DFT results

Ga4SeS3 (space group P1) by MACE-MPA-0+D3(BJ) (machine-learned potential) → volume 22.9 Å³ per atom
Sr₂Ti₃O₈ (space group C2/m) by RPA@r2SCAN → formation energy -3.30 eV per atom
LiZr₄In (space group Cmmm) by r2SCAN meta-GGA → formation energy -0.12 eV per atom
N (space group P6₃/mmc) by rev-vdW-DF2 → median energy of the optical transitions 10.99 eV
Mg₂Au₂Ga (space group Fdd2) by r2SCAN+D4 → density of states within about 0.2 eV of the Fermi level 0.298 states/eV per atom
HfSn₂Se₆ (space group R-3), -2% biaxial strain parallel to (0001) by HSE06+D3 → strain normal to the (0001) plane 1.137 %
phenanthrene (C₁₄H₁₀), pressurized to 3 GPa by optB88-vdW → volume 8.1 Å³ per atom; vs measured: C14H10 (P21) at ambient pressure: volume 10.09 Å³/atom (diffraction)
HfV₂N (space group Cmmm) by r2SCAN meta-GGA → formation energy -0.89 eV per atom